orthorhombic Si3GeSn2 (Imm2, no. 44), under uniaxial strain of +0.8% in the [001] direction by DFT-PBEsol → theoretical bandgap 0.00 eV
SrCaHf2O6 (P4/mmm) by HSE06@PBE → theoretical bandgap 5.52 eV
CdSeMoO6, two-dimensional structure by DFT (LDA) → theoretical bandgap 3.12 eV
orthorhombic HfO2 (Pbca, no. 61) by HSE06@PBE → theoretical bandgap 5.81 eV [experiment: HfO2 (P21/c): band gap = 5.9 eV]
GaAlNP (Pm), +6.75% shear strain between [010] and [100] by r2SCAN+D3(BJ) → theoretical bandgap 0.00 eV
trigonal ordered Mg0.5Cd0.5Se (P3m1, no. 156), with the lattice vectors of MgCdS2 by HSE06@PBE → theoretical bandgap 2.78 eV
rhombohedral ordered Hg0.5Mg0.5Se0.5Te0.5 (R3m, no. 160), [11-20]–[0001] shear strain: +2.25% by PBE0@PBE → theoretical bandgap 1.66 eV
antiperovskite Co4N, with the lattice vectors of Mn4N by HSEsol → theoretical bandgap 0.00 eV
rhombohedral CoNi3Si4 (R3, no. 146), (0001) plane strained biaxially by -2% by DFT-PBEsol → theoretical bandgap 0.00 eV
MnFeAgGe (F-43m) by AM05 → theoretical bandgap 0.00 eV
monoclinic ordered W0.25Mo0.75S1.5Se0.5 (Pm, no. 6), under uniaxial strain of -0.5% in the [010] direction by GW (G₀W₀@PBE) → theoretical bandgap 1.26 eV
monoclinic ordered GeS0.5Se0.5 (P21/m, no. 11), uniaxially strained by -2.4% along [100], zero transverse strain by DFT-PBE → theoretical bandgap 0.69 eV [experiment: unstrained GeS0.5Se0.5 (alloy, Pnma): band gap = 1.28 eV (optical absorption)]
orthorhombic ordered Ta0.5Nb0.5B (Amm2, no. 38), [001]–[100] shear strain: +1.5% by DFT-PBE → theoretical bandgap 0.00 eV
cubic ZrO2 (Fm-3m, no. 225) by DFT (LDA) → theoretical bandgap 3.32 eV [experiment: band gap = 5.8 eV (cubic fluorite, indirect)]
monoclinic ScRh6C2Se2 (Pm, no. 6), (010) plane strained biaxially by +2% by DFT-PBE → theoretical bandgap 0.00 eV
VAsBr (Cmmm), at 4 GPa by HSE03 → theoretical bandgap 0.00 eV